[r2SCAN meta-GGA] paratellurite (TeO2): dS/dΩ of the strongest Raman line with ω > 50 cm⁻¹ = 1335.7 10⁻⁹ per cm and steradian, combined scattering efficiency of all Raman peaks above 50 cm⁻¹ (longitudinal optical phonons omitted) = 4652.3 10⁻⁹ per cm and steradian, area of the most intense Raman band as a percentage of the total spectral area = 29 %, maximum zone-center phonon frequency without the nonanalytic correction = 780 cm^-1 [experiment: highest zone-centre phonon 784 cm⁻¹ (alpha-TeO2 tetragonal, single crystal, polarized Raman)]